DFT results

optB88-vdW predicts that Bi1 Ca2 O6 Os1 (R-3) ((0001) plane strained biaxially by -2%) has a net moment of 0.29 μB per atom.
PBEsol predicts that C1 Ti2 (P-3m1) has an energy of formation of -0.67 eV per atom.
r2SCAN predicts that NbMo2Mn6Si3 (C2/m) has a volume of 12.0 Å³ per atom.
rMS-RPBEl gives Ge5Si4C3 (Pm) (+5.4% shear strain between [001] and [010]) a density of states within about 0.4 eV of the Fermi level of 0.076 states/eV per atom.
HSE06 predicts that Co4 Fe1 Ni8 (C2/m) (under 4 GPa) has a net moment of 1.30 μB per atom.
HSE06 gives As4 In7 N2 P1 (Imm2) a theoretical band gap of 0.00 eV.
HSE06 gives FeSi-type PtAl (uniaxially strained by -2.4% along [001]) a theoretical band gap of 0.00 eV. When unstrained PtAl (P213) is measured, the band gap is 0 eV (a metal, no gap).
GAM predicts that Co2 Ge3 Pt5 Si5 (R3m) has a density of states within about 0.4 eV of the Fermi level of 0.598 states/eV per atom.
r2SCAN predicts that Fe1 Ga1 O3 (P6_3/mmc) (udud magnetic order) has a net moment of 0.00 μB per atom. In experiments on Fe1 Ga1 O3 (orthorhombic Pc2_1n, Pna21), the saturation moment per atom is 0.09 μB (ceramic, 5 K, vibrating sample magnetometry).
PBEsol predicts that InAl7N2P6 (Pmm2) (+1.2% uniaxial strain along [010]) has an energy relative to the unstrained cell of 1.034 meV/atom and a uniaxial stress, positive in tension of 1.552 GPa.
PBEsol predicts that Cu2 Mn1 S4 Ti1 (Fmm2) has a longitudinal speed of sound in a polycrystal of 5.137 km/s, a transverse speed of sound in a polycrystal of 2.059 km/s and an elastic Debye temperature of 262.8 K.
HSE06 predicts that Ag1 Co1 Cu1 Sn1 (Pmmm) (+4.5% shear deformation between [010] and [100]) has a lowest optical phonon at the zone centre (negative if imaginary) of 71.08 cm⁻¹.
HSEsol gives Al8 Cu1 (I4/mmm) a density of states within about 0.2 eV of the Fermi level of 0.283 states/eV per atom.
r2SCAN predicts that Cd3 Hg1 S3 Se1 (Imm2) has an energy of formation of -0.63 eV per atom.
LDA predicts that Ca2 S6 Sc3 (C2/m) has a density of states within about 0.4 eV of the Fermi level of 0.315 states/eV per atom.
PBEsol gives AuPbBi (P3m1) a volume of 28.1 Å³ per atom.
LC-ωPBE gives Be2 S3 Zn1 (Cc) an onset of strong absorption (10 per μm) of 10.22 eV, a reflectance at 589 nm of 9.866 %, a refractive index at 589 nm of 1.916, an extinction coefficient at 589 nm of 0.000, a refractive index at 193 nm of 2.102 and an extinction coefficient at 193 nm of 0.000.
HSE06 gives ordered Sn0.1875Ge0.75Si0.0625 (R3m) ((0001) plane strained biaxially by +1.6%) (remark: doubtful) an energy relative to the unstrained cell of 6.142 meV/atom.
HSE06 gives Na1 S1 Sc1 Se1 (R3m) (remark: doubtful: it includes the strain energy of another functional's geometry) an energy of formation of -1.86 eV per atom.
PET-OMat-S (machine-learned potential) predicts that Ba8 In1 N4 (R-3m) has an energy of formation of -0.39 eV per atom.
WC predicts that Ni9 Sb2 Zn1 (P4/mmm) has a net moment of 0.02 μB per atom.
rVV10 gives C5H4Br2OS2 (C2/c) (at 2 GPa) a lowest optical phonon at the zone centre (negative if imaginary) of 46.56 cm⁻¹.
mBEEF gives Co2 Ga2 Yb1 (I4/mmm) ((001) plane strained biaxially by -2%) a volume of 15.5 Å³ per atom.
v2-sregTM predicts that Al1 Co7 (Fm-3m) ((001)-plane biaxial strain: +1.6%, cell clamped out of plane) has a theoretical band gap of 0.00 eV.
PBEsol predicts that Cd2 S3 Sn4 Te3 (Pm) has an energy of formation of -0.34 eV per atom.
SevenNet-l3i5 (machine-learned potential) predicts that Al1 In2 N2 P1 (Imm2) has a shear modulus (Hill average) of 36.85 GPa, a Young's modulus (Hill average) of 98.60 GPa, a Poisson's ratio (Hill average) of 0.338, a Vickers hardness (empirical estimate) of 5.565 GPa, a longitudinal speed of sound in a polycrystal of 5.409 km/s and a transverse speed of sound in a polycrystal of 2.678 km/s.
r²SCAN+D3(BJ) predicts that S1 Se1 Si1 (Pm) has an energy relative to the Pmm2 order of -4.174 meV/atom.
GAM predicts that ordered ScAs0.5Sb0.5 (R-3m) has a density of states within about 0.2 eV of the Fermi level of 0.251 states/eV per atom and a mean Fermi velocity of 6.195 10⁵ m/s.
r2SCAN predicts that Li5HF4 (C2/m) has a volume of 7.9 Å³ per atom.
mBEEF gives Pt2 S6 V1 (R-3) (spins antiparallel between neighbouring (0001) planes) a largest spin moment on one atom of 1.574 μB.
LDA gives H4 Mn1 Rb2 (I4/mmm) (in the Rb2MgH4 lattice) a density of states within about 0.2 eV of the Fermi level of 0.636 states/eV per atom, a spin polarisation near the Fermi level of -48.12 % and a largest spin moment on one atom of 3.664 μB.
PET-MAD-S 1.6 (machine-learned potential) gives Hg2 Mg2 S1 Se3 (R3m) (remark: without LO-TO splitting) a top optical phonon of 347 cm⁻¹.